First-principles data

| compound | space group | system | measured | theory | average volume per atom [Å³ per atom] |
|---|---|---|---|---|---|
| orthorhombic Sc4Se3SCl4 | Fmm2, no. 42 | - | - | r2SCAN+D3(BJ) | 24.2 |
| trigonal Co2NiSi2 | P3m1, no. 156 | - | - | r2SCAN+rVV10 | 11.5 |
| trigonal ordered PbSi0.25Ge0.75 | P3m1, no. 156 | -0.75% isotropic strain within the (10-10) plane | - | DFT-PBEsol | 30.7 |
| hexagonal LaFBr2 | P63/mmc, no. 194 | ε_[11-20] = -1.5%, uniaxial | - | PET-MAD-S 1.6+D3(BJ) (machine-learned potential) | 26.5 |
| Nb2AuC | R-3m | - | - | r2SCAN-L | 15.2 |
| rhombohedral ScI3 | R-3, no. 148 | +3% isotropic strain within the (0001) plane | - | r2SCAN+D3(BJ) | 40.2 |
| tetragonal GaLi3I4 | I4/mmm, no. 139 | - | - | DFT-PBEsol | 28.0 |
| Ni2Ge | P63/mmc | -1% biaxial strain in the (11-20) plane | - | HISS | 11.2 |
| tetragonal Sc3LuS4F4 | I4mm, no. 107 | - | - | DFT-PBEsol | 13.8 |
| cubic IrCuHf2 | Fm-3m, no. 225 | - | - | WC | 16.9 |
| tetragonal IrLaSiN | P4/nmm, no. 129 | - | - | HSEsol | 16.1 |
| rhombohedral AuRb2F | R-3m, no. 166 | - | - | SevenNet-0+D3(BJ) (machine-learned potential) | 31.6 |
| plattnerite (PbO2) | - | +1% isotropic strain within the (110) plane | unstrained PbO2 (P42/mnm): volume 13.87 Å³/atom (diffraction) | DFT-HSE06 | 14.1 |
| Al6P5As | P3m1 | at 1.5 GPa | - | MS2 | 20.5 |
| cubic WV4Hf | F-43m, no. 216 | - | - | MACE-MPA-0 (machine-learned potential) | 15.2 |
| cubic Hf2Sc2O7 | Fd-3m, no. 227 | - | - | DFT-PBEsol | 11.8 |
| trigonal Cu2HgSrAs2 | P-3m1, no. 164 | - | - | DFT-HSE06 | 20.0 |
| trigonal Cd6S5Se | P31m, no. 157 | - | - | DFT-HSE06 | 26.1 |
| orthorhombic SrBa2S3 | Immm, no. 71 | - | - | DFT-HSE06 | 31.1 |
| orthorhombic Ga3Rh3WV2Ti3 | Imm2, no. 44 | - | - | r2SCAN+D3(BJ) | 14.4 |
| rhombohedral IrKSe2 | R3m, no. 160 | - | - | BLYP | 25.1 |
| KLaTi2O6 | Imm2 | - | - | PBEsol+U | 12.0 |
| IrPd7 | Fm-3m | - | - | PET-MAD-S 1.6 (machine-learned potential) | 14.7 |
| monoclinic PbSi2 | P2/m, no. 10 | - | - | DFT (LDA) | 24.5 |